Computed values

Cu4O3 in I41/amd was studied in vdW-DF3-opt2, where its lattice parameter along the a axis equals 5.854 Å and its lattice parameter c equals 9.851 Å. In experiments on it, a = 5.837, c = 9.932 Å (paramelaconite).

Within vdW-DF2, zinc-blende AlP in F-43m is found to have a calculated energy gap of 2.01 eV. Measurements on it find a band gap of 2.45 eV (zincblende, 298 K, indirect).

Within B3LYP, EuGa2Se4 in Fddd is found to have a spin magnetic moment of Eu of 6.96 Bohr magnetons.

Within DFT-r2SCAN, zinc-blende BP in F-43m is found to have a maximum Gamma-point phonon wavenumber with the LO-TO correction of 823 cm^-1 and an ωLO(q → 0) of 823 cm^-1. When it is measured, the zone-centre LO phonon is 831 cm⁻¹ (sphalerite).

B2 CdTm was studied in DFT-r2SCAN, where its atomic volume equals 24.7 Å^3/atom. Experimentally, CdTm (Pm-3m) has a volume of 24.21 Å³/atom (diffraction).

Within RPBE, the Er-Pd-Bi compound ErPdBi in F-43m is found to have an E_form of -0.90 eV atom⁻¹.

hcp Er was studied in r2SCAN0, where its lattice parameter along the a axis equals 3.568 Å and its lattice parameter c equals 5.760 Å. As measured, Er (P63/mmc) has a = 3.559, c = 5.585 Å (hcp, 297 K).

Mn3B4 (manganese boride) in Immm was studied in PBE0, where its atomic volume equals 8.8 Å^3/atom. Experimentally, it has a volume of 8.24 Å³/atom (diffraction).

rutile-type CrO2 was studied in PBE+U, where its atomic volume equals 9.8 Å^3/atom. Measurements on it find a volume of 9.50 Å³/atom (diffraction).

Within r2SCAN0, MnWO4 in P2/c is found to have a calculated energy gap of 4.64 eV.

Within optB86b-vdW, GdPdBi in F-43m (remark: in its own antiferromagnetic order) is found to have a net magnetic moment μ of 0.00 μB per atom.

Within vdW-DF3-opt2, BaMgF4 in Cmc21 is found to have an E_form of -3.89 eV atom⁻¹.

alpha-CaSiN2 was studied in r2SCAN+rVV10, where its E_form equals -1.50 eV atom⁻¹.

olivine-type Cd2GeO4 in Pnma was studied in rVV10, where its lattice parameter along the a axis equals 11.317 Å, its lattice parameter b equals 6.689 Å and its lattice parameter c equals 5.306 Å. Measurements on Cd2GeO4 (Pnma) find a = 11.12, b = 6.57, c = 5.19 Å (diffraction, on the paper's own axes).

Within DFT-PBEsol, stibnite Sb2S3 in Pnma (remark: of the electrons alone, at long wavelengths) is found to have a refractive index n of 3.86 and a Δn of 0.916. Experimentally, it has a refractive index of 4.49 (stibnite, at 589.3 nm, lower of two directional values) and a size of the birefringence of 0.37 (stibnite, single crystal, at 431 nm, difference of two measured principal indices).

Within G0W0 and the Bethe-Salpeter equation, for the lowest exciton, which may be dark or indirect, wurtzite AlN in P63mc (on the r2SCAN structure) is found to have a calculated optical band gap of 6.14 eV. Measurements on it find a band gap of 6.2 eV (wurtzite, 298 K).

Within DFT-HSE06, Ag2KPS4 in I-42m is found to have an atomic volume of 23.2 Å^3/atom. Experiment gives Ag2KPS4 (I-42m) a volume of 22.56 Å³/atom (diffraction).

Within BEEF-vdW, tetragonal VCeO4 in I41/amd (remark: in its own antiferromagnetic order) is found to have a net magnetic moment μ of 0.00 μB per atom.

Within vdW-DF3-opt2, ilmenite FeTiO3 in R-3 is found to have a net magnetic moment μ of 0.80 μB per atom.

scheelite ZrGeO4 was studied in r2SCAN0, where its atomic volume equals 10.3 Å^3/atom. Experiment gives it a volume of 10.41 Å³/atom (diffraction).

Within r2SCAN+D4, Mg7Si4O16H2 in C2 is found to have an E_form of -2.89 eV atom⁻¹.

hexagonal WC in P-6m2 was studied in BEEF-vdW, where its lattice parameter along the a axis equals 2.921 Å and its lattice parameter c equals 2.849 Å. Experimentally, it has a = 2.906, c = 2.837 Å (WC type).

Within r2SCAN with its own U and V, Pb3BiV3O12 (lead bismuth vanadium oxide) in Cc (based on the r2SCAN crystal structure) is found to have a calculated energy gap of 3.75 eV.

Within r2SCAN+rVV10, MnP-type CoP is found to have a spin magnetic moment of Co of 0.31 Bohr magnetons.

AlSb (aluminum antimonide) (r2SCAN+rVV10 optimized structure) was studied in DFT-HSE06 (remark: on the structure from r²SCAN+rVV10), where its high-frequency dielectric constant equals 9.95. Experiment gives it an electronic permittivity of 10.3 (286 K).

GaN (gallium nitride) was studied in HSE06+D3 (remark: of the electrons alone, at long wavelengths), where its refractive index n equals 2.25 and its Δn equals 0.0309. Experiment gives it a refractive index of 2.5 (wurtzite).

Within r2SCAN+rVV10, cubic Sc2O3 in Ia-3 is found to have a lattice parameter along the a axis of 9.814 Å. Measurements on Sc2O3 (Ia-3) find a = 9.849 Å (cubic C-type (bixbyite)).

MoI2 (molybdenum iodide) in Cmce was studied in PBE0 (remark: it relaxed far from the starting structure), where its calculated smallest direct gap equals 3.36 eV.

fluorite CdF2 in Fm-3m was studied in BEEF-vdW, where its shear modulus of a randomly oriented polycrystal equals 25.6 GPa, its polycrystalline elastic modulus E equals 69.9 GPa, its ν_iso equals 0.363, its elastic stiffness c11 equals 155 GPa, its elastic stiffness c12 equals 50.5 GPa and its elastic stiffness c13 equals 50.5 GPa. Measurements on it find a shear modulus of 33.01 GPa (fluorite, 295 K, Hill average of single-crystal constants, ultrasonic pulse), a Poisson's ratio of 0.358 (fluorite, 295 K, Hill average of single-crystal constants, ultrasonic pulse), a C11 of 186 GPa (fluorite, single crystal, 300 K, ultrasonic) and a C12 of 66.7 GPa.

Within DFT-r2SCAN, Li2PbGeS4 in I-42m is found to have a cohesive energy per atom of 3.66 eV atom⁻¹.

perovskite ZrBaS3 in Pnma was studied in revPBE, where its lattice parameter along the a axis equals 7.211 Å, its lattice parameter b equals 10.098 Å and its lattice parameter c equals 7.087 Å. In the lab, ZrBaS3 (Pnma) shows a = 7.06, b = 9.981, c = 7.025 Å (on the paper's own axes).

Na2Ti3O7 in P21/m was studied in LAK, where its atomic volume equals 12.2 Å^3/atom. Experiment gives Na2Ti3O7 (P21/m) a volume of 12.16 Å³/atom (diffraction).